At the WC level, MgSc2Ru (#123) shows a density of states within about 0.2 eV of the Fermi level of 0.539 states/eV per atom and a mean Fermi velocity of 3.379 10⁵ m/s.
When CO2 (solid, Pa-3) is measured, the density is 1.6 g/cm³ (solid CO2, low temperature). At the DFT-PBEsol level, CO2 (#20) shows a density of 3.080 g/cm³, a mean distance to the nearest neighbour of 1.383 Å, a lattice constant a of 3.896 Å, a lattice constant b of 7.166 Å, a lattice constant c of 6.799 Å and a mean distance from the C site to its 4 nearest neighbours of 1.392 Å.
According to DFT (r2SCAN), Cs2ZrBr5Cl (#107) has a volume of 36.2 Å³/atom.
According to rev-vdW-DF2, W3VS7Te (#156) (moments aligned ferromagnetically) has a calculated band gap of 0.00 eV.
Measurements on C2H5N7O4 (P21/c) find a volume of 9.37 Å³/atom (153 K, diffraction). According to CHGNet 0.3.0+D3(BJ) (machine-learned potential), C2H5N7O4 (P21/c) (remark: doubtful: it relaxed to a cell whose proportions differ from the given one's by over 8%) has a volume of 9.4 Å³/atom.
According to hybrid DFT (HSE06), In2AlP3 (#63) has a density of states within about 0.4 eV of the Fermi level of 0.340 states/eV per atom.
At the hybrid DFT (HSE06) level, Rb2GeSb2 (Ibam) (on the lattice of Rb2SnSb2) shows a bulk modulus of 11 GPa.
According to hybrid DFT (HSE06), Ag2ZnSnOTe3 (#8) has a calculated band gap of 0.00 eV.
According to PET-OMat-S (machine-learned potential), Ni4CuIn5 (#156) has an energy of formation of 0.12 eV/atom.
At the DFT (r2SCAN) level, NiPtO3 (#148) shows a lattice constant a of 5.162 Å, a lattice constant c of 13.69 Å, a density of 9.518 g/cm³ and a mean distance to the nearest neighbour of 1.993 Å.
At the DFT-PBEsol level, KLaP (Imm2) (at 6 GPa) shows a density of states within about 0.2 eV of the Fermi level of 0.580 states/eV per atom.
According to r²SCAN-L, CoFeAs (#129) has a volume of 12.6 Å³/atom.